Relaxed structures from a DFT study of H on N's site in BN (F-43m); neutral, H relaxed off the site

They can include metastable forms, forms that only their symmetry keeps from distorting, and reference structures, such as a clean host or a free molecule. Many lattices were held, and may come from another functional.

A supercell with the defect (32 B, 1 H and 31 N atoms), relaxed in r2SCAN:
64
Lattice="0 7.2267 0 -7.2267 0 0 0 0 7.2267" pbc="T T T"
B -5.414 5.431 0.022
B -3.625 7.22 0.022
N -2.715 0.904 0.902
N -4.558 2.681 0.904
N -0.931 2.737 0.881
N -6.324 4.521 0.902
N -2.702 4.508 0.903
N -4.464 6.27 0.928
N -0.875 6.364 0.904
H -5.934 0.513 1.292
B -0.058 1.864 1.74
B -1.798 0.003 1.803
B -3.625 1.783 1.812
B -5.423 3.604 1.803
B -1.815 3.621 1.8
B -7.204 5.431 1.812
B -3.587 5.393 1.812
B -5.296 7.102 1.93
N -0.875 0.901 2.668
N -6.322 2.681 2.668
N -2.711 2.705 2.702
N -4.509 4.496 2.717
N -0.899 4.517 2.702
N -2.69 6.316 2.717
N -4.464 0.877 2.762
N -6.298 6.27 2.762
B -5.414 1.783 3.601
B -1.803 1.808 3.6
B -3.613 3.603 3.613
B -0.002 3.609 3.6
B -5.414 5.393 3.639
B -1.797 5.419 3.613
B -7.204 7.22 3.601
B -3.587 7.22 3.639
N -6.324 0.904 4.511
N -2.702 0.902 4.524
N -4.524 2.705 4.515
N -0.908 2.714 4.499
N -6.323 4.508 4.524
N -2.71 4.516 4.517
N -4.509 6.315 4.536
N -0.899 6.33 4.515
B -5.423 0.003 5.428
B -1.815 0.005 5.411
B -3.627 1.808 5.423
B -0.012 1.818 5.397
B -5.426 3.621 5.411
B -1.814 3.62 5.412
B -3.613 5.419 5.429
B -0.002 5.432 5.423
N -0.931 0.925 6.295
N -6.345 2.737 6.295
N -2.727 2.714 6.318
N -4.524 4.517 6.327
N -0.908 4.533 6.318
N -2.711 6.33 6.327
N -4.558 0.901 6.351
N -6.322 6.364 6.351
B -0.058 0.065 7.168
B -1.829 1.818 7.214
B -5.486 1.864 7.168
B -3.627 3.609 7.224
B -0.012 3.635 7.214
B -1.803 5.432 7.224

A supercell with the defect (108 B, 1 H and 107 N atoms), relaxed in r2SCAN:
216
Lattice="0 10.84 0 -10.84 0 0 0 0 10.84" pbc="T T T"
B -3.616 0.004 -0.001
B -5.428 1.803 0.004
B -9.037 5.423 -0.001
B -10.836 7.235 0.004
B -7.225 7.225 0.003
B -9.023 9.045 0.026
B -5.418 9.032 0.003
B -7.238 10.83 0.026
N -6.328 0.897 0.91
N -2.713 0.911 0.896
N -8.176 2.679 0.904
N -4.523 2.71 0.901
N -0.937 2.744 0.878
N -9.944 4.52 0.896
N -6.334 4.507 0.903
N -2.721 4.528 0.898
N -8.13 6.321 0.904
N -4.514 6.321 0.903
N -0.904 6.329 0.901
N -9.931 8.134 0.91
N -6.303 8.11 0.908
N -2.701 8.141 0.903
N -8.072 9.879 0.934
N -4.515 9.937 0.904
N -0.872 9.982 0.904
H -9.545 0.511 1.295
B -0.059 1.866 1.735
B -1.797 0.01 1.797
B -7.238 1.78 1.817
B -3.616 1.808 1.803
B -9.043 3.604 1.797
B -5.426 3.608 1.806
B -1.824 3.631 1.798
B -7.229 5.414 1.807
B -3.616 5.423 1.804
B -0.001 5.423 1.803
B -9.027 7.224 1.813
B -5.41 7.217 1.808
B -1.802 7.233 1.806
B -10.813 9.045 1.817
B -7.193 8.999 1.818
B -3.607 9.036 1.807
B -5.417 10.834 1.813
B -8.906 10.713 1.934
N -4.515 0.903 2.71
N -0.872 0.902 2.665
N -9.936 2.679 2.665
N -6.329 2.705 2.707
N -2.709 2.711 2.703
N -8.135 4.509 2.705
N -4.518 4.514 2.708
N -0.905 4.516 2.703
N -9.936 6.321 2.71
N -6.319 6.313 2.712
N -2.707 6.324 2.708
N -8.115 8.108 2.725
N -4.507 8.125 2.712
N -0.898 8.135 2.707
N -6.302 9.922 2.725
N -2.703 9.942 2.705
N -8.072 0.873 2.768
N -9.907 9.879 2.768
B -3.607 0 3.61
B -9.023 1.78 3.602
B -5.418 1.803 3.615
B -1.796 1.809 3.598
B -7.23 3.607 3.61
B -3.614 3.613 3.61
B -0.002 3.603 3.598
B -9.033 5.414 3.61
B -5.419 5.415 3.613
B -1.806 5.421 3.61
B -10.836 7.225 3.615
B -7.219 7.214 3.62
B -3.608 7.226 3.613
B -9.022 8.999 3.647
B -5.407 9.026 3.62
B -1.801 9.037 3.61
B -10.813 10.83 3.602
B -7.193 10.829 3.647
N -9.931 0.897 4.512
N -6.303 0.899 4.537
N -2.701 0.904 4.506
N -8.133 2.705 4.511
N -4.516 2.71 4.514
N -0.899 2.706 4.504
N -9.938 4.507 4.506
N -6.324 4.512 4.516
N -2.71 4.516 4.512
N -8.128 6.313 4.522
N -4.514 6.32 4.517
N -0.903 6.322 4.514
N -9.932 8.11 4.537
N -6.316 8.122 4.524
N -2.705 8.131 4.516
N -8.115 9.922 4.538
N -4.507 9.935 4.522
N -0.898 9.94 4.511
B -1.802 0 5.414
B -10.836 1.803 5.412
B -7.225 1.803 5.422
B -3.612 1.808 5.414
B -9.034 3.608 5.414
B -5.422 3.612 5.418
B -1.807 3.614 5.411
B -7.227 5.415 5.421
B -3.613 5.42 5.417
B -0.001 5.418 5.414
B -9.032 7.217 5.43
B -5.417 7.224 5.423
B -1.805 7.229 5.418
B -10.836 9.032 5.422
B -7.219 9.026 5.433
B -3.608 9.033 5.421
B -9.027 10.834 5.423
B -5.41 10.839 5.43
N -8.13 0.903 6.326
N -4.514 0.904 6.326
N -0.904 0.905 6.318
N -9.939 2.71 6.318
N -6.326 2.71 6.324
N -2.713 2.713 6.315
N -8.132 4.514 6.322
N -4.519 4.517 6.321
N -0.906 4.519 6.315
N -9.938 6.321 6.326
N -6.323 6.32 6.326
N -2.71 6.325 6.321
N -8.128 8.125 6.333
N -4.514 8.13 6.326
N -0.903 8.133 6.324
N -9.936 9.937 6.326
N -6.319 9.935 6.333
N -2.707 9.939 6.322
B -7.229 0 7.233
B -3.616 0.002 7.224
B -0.001 0.004 7.224
B -9.037 1.808 7.224
B -5.426 1.808 7.228
B -1.813 1.811 7.215
B -7.23 3.613 7.226
B -3.618 3.616 7.221
B -0.004 3.62 7.215
B -9.036 5.423 7.224
B -5.422 5.42 7.226
B -1.81 5.425 7.221
B -7.227 7.226 7.232
B -3.613 7.229 7.226
B -0.001 7.233 7.228
B -9.033 9.036 7.233
B -5.419 9.033 7.232
B -1.806 9.037 7.226
N -9.944 0.911 8.127
N -6.334 0.904 8.139
N -2.721 0.909 8.119
N -8.138 2.711 8.131
N -4.525 2.713 8.128
N -0.915 2.721 8.114
N -9.942 4.528 8.119
N -6.328 4.516 8.131
N -2.716 4.523 8.124
N -8.132 6.324 8.133
N -4.519 6.325 8.13
N -0.906 6.332 8.128
N -9.938 8.141 8.139
N -6.324 8.131 8.135
N -2.71 8.135 8.131
N -8.135 9.942 8.138
N -4.518 9.939 8.133
N -0.905 9.944 8.131
B -9.043 0.01 9.043
B -5.426 0 9.038
B -1.824 0.009 9.016
B -7.242 1.809 9.044
B -3.625 1.811 9.027
B -0.019 1.826 9.009
B -9.042 3.631 9.016
B -5.429 3.614 9.033
B -1.817 3.624 9.023
B -7.23 5.421 9.034
B -3.618 5.425 9.03
B -0.004 5.431 9.027
B -9.034 7.233 9.038
B -5.422 7.229 9.035
B -1.807 7.235 9.033
B -7.23 9.037 9.039
B -3.614 9.037 9.034
B -0.002 9.049 9.044
N -4.523 0.905 9.936
N -0.937 0.929 9.903
N -9.962 2.744 9.903
N -6.336 2.706 9.941
N -2.726 2.721 9.925
N -8.138 4.516 9.936
N -4.525 4.519 9.934
N -0.915 4.532 9.925
N -9.939 6.329 9.936
N -6.326 6.322 9.937
N -2.713 6.332 9.934
N -8.133 8.135 9.942
N -4.516 8.133 9.937
N -0.899 8.142 9.941
N -6.329 9.94 9.942
N -2.709 9.944 9.936
N -8.176 0.902 9.968
N -9.936 9.982 9.968
B -0.059 0.071 10.781
B -1.831 1.826 10.821
B -9.104 1.866 10.781
B -7.242 3.603 10.838
B -3.625 3.62 10.835
B -0.019 3.637 10.821
B -5.426 5.418 10.839
B -1.813 5.431 10.835
B -3.612 7.233 10.839
B -1.796 9.049 10.838

A supercell with the defect (32 B, 1 H and 31 N atoms), relaxed in HSE06 with r2SCAN's correction to the forces for the k-mesh:
64
Lattice="0 7.1949 0 -7.1949 0 0 0 0 7.1949" pbc="T T T"
B -5.39 5.41 0.021
B -3.609 7.19 0.021
N -2.705 0.901 0.898
N -4.541 2.669 0.901
N -0.929 2.726 0.876
N -6.299 4.502 0.898
N -2.692 4.489 0.9
N -4.446 6.243 0.925
N -0.873 6.337 0.901
H -5.908 0.515 1.284
B -0.056 1.855 1.727
B -1.791 0.005 1.793
B -3.609 1.778 1.803
B -5.4 3.592 1.793
B -1.806 3.607 1.791
B -7.173 5.41 1.803
B -3.571 5.371 1.804
B -5.27 7.072 1.922
N -0.873 0.898 2.656
N -6.296 2.669 2.656
N -2.701 2.693 2.69
N -4.492 4.477 2.705
N -0.896 4.498 2.69
N -2.68 6.288 2.705
N -4.446 0.874 2.751
N -6.272 6.243 2.75
B -5.39 1.778 3.584
B -1.794 1.802 3.582
B -3.597 3.59 3.596
B -0.002 3.595 3.582
B -5.389 5.372 3.622
B -1.789 5.398 3.596
B -7.173 7.191 3.584
B -3.571 7.189 3.622
N -6.299 0.901 4.491
N -2.692 0.899 4.505
N -4.507 2.693 4.496
N -0.906 2.703 4.48
N -6.297 4.489 4.505
N -2.7 4.496 4.497
N -4.492 6.288 4.517
N -0.896 6.304 4.496
B -5.4 0.005 5.402
B -1.806 0.007 5.387
B -3.611 1.802 5.399
B -0.012 1.813 5.372
B -5.402 3.607 5.386
B -1.805 3.606 5.387
B -3.597 5.398 5.404
B -0.002 5.412 5.399
N -4.541 0.898 6.324
N -0.929 0.922 6.268
N -6.32 2.726 6.268
N -2.717 2.703 6.29
N -4.507 4.498 6.3
N -0.906 4.514 6.29
N -6.296 6.338 6.325
N -2.701 6.303 6.3
B -0.056 0.072 7.138
B -5.465 1.856 7.138
B -1.821 1.813 7.181
B -3.611 3.595 7.191
B -0.012 3.622 7.181
B -1.794 5.412 7.192

A supercell with the defect (32 B, 1 H and 31 N atoms), relaxed in PBEsol with r2SCAN's correction to the forces for the k-mesh:
64
Lattice="0 7.2134 0 -7.2134 0 0 0 0 7.2134" pbc="T T T"
B -5.404 5.424 0.02
B -3.619 7.209 0.02
N -2.712 0.903 0.901
N -4.552 2.676 0.904
N -0.931 2.732 0.879
N -6.315 4.514 0.901
N -2.699 4.5 0.902
N -4.458 6.26 0.926
N -0.875 6.353 0.904
H -5.934 0.522 1.281
B -0.056 1.861 1.735
B -1.796 0.005 1.798
B -3.619 1.783 1.808
B -5.413 3.602 1.798
B -1.811 3.616 1.796
B -7.191 5.424 1.808
B -3.58 5.386 1.809
B -5.285 7.09 1.927
N -0.875 0.9 2.663
N -6.312 2.676 2.663
N -2.708 2.7 2.697
N -4.503 4.489 2.712
N -0.899 4.509 2.697
N -2.688 6.305 2.712
N -4.458 0.877 2.757
N -6.289 6.26 2.757
B -5.404 1.783 3.593
B -1.799 1.807 3.591
B -3.606 3.599 3.605
B -0.001 3.604 3.591
B -5.402 5.386 3.631
B -1.793 5.411 3.605
B -7.191 7.209 3.593
B -3.58 7.208 3.631
N -6.315 0.903 4.503
N -2.699 0.901 4.516
N -4.518 2.7 4.507
N -0.909 2.71 4.491
N -6.313 4.5 4.516
N -2.707 4.508 4.509
N -4.503 6.305 4.528
N -0.899 6.32 4.507
B -5.413 0.005 5.415
B -1.811 0.007 5.401
B -3.62 1.807 5.413
B -0.012 1.817 5.386
B -5.415 3.616 5.401
B -1.81 3.615 5.402
B -3.606 5.411 5.418
B -0.001 5.426 5.413
N -4.552 0.9 6.341
N -0.931 0.924 6.285
N -6.336 2.732 6.285
N -2.724 2.71 6.307
N -4.518 4.509 6.317
N -0.909 4.525 6.307
N -2.708 6.32 6.317
N -6.312 6.353 6.341
B -0.056 0.068 7.156
B -1.825 1.817 7.2
B -5.476 1.861 7.156
B -3.62 3.604 7.21
B -0.012 3.63 7.2
B -1.799 5.426 7.21
